compound	symmetry	method	formation energy [eV per atom]	experimental value
scandium arsenide (ScAs)	No. 194	r²SCAN+rVV10	-1.37	ScAs (Fm-3m): formation enthalpy -268 kJ/mol, or -1.39 eV/atom (298 K, thermochemical tables)
Ga7Ni3	No. 229	r²SCAN+rVV10	-0.32	-
MoNbAs2S4	No. 10	r²SCAN	-0.78	-
NiSr2O3	No. 71	r²SCAN+U	-2.40	-
Ba5Si3	I4/mcm	r²SCAN+rVV10	-0.47	Ba5Si3 (P4/ncc): formation enthalpy -339 kJ/mol (give or take 0.054, by Knudsen effusion)
Al3PtTi	No. 139	r²SCAN	-0.74	-
Au2Pd2Mg3	No. 139	r²SCAN	-0.61	-
BeAg2Cl4	No. 227	r²SCAN	-1.03	-
SnAu2Cs	No. 63	r²SCAN	-0.26	-
Fe4CaLiP4	No. 65	r²SCAN	-0.59	-
Heusler SnMnNi2	-	r²SCAN	-0.24	formation enthalpy -119 kJ/mol (give or take 0.03, by high-temperature direct reaction calorimetry)
Sc2NBr2	No. 166	rev-vdW-DF2	-1.84	-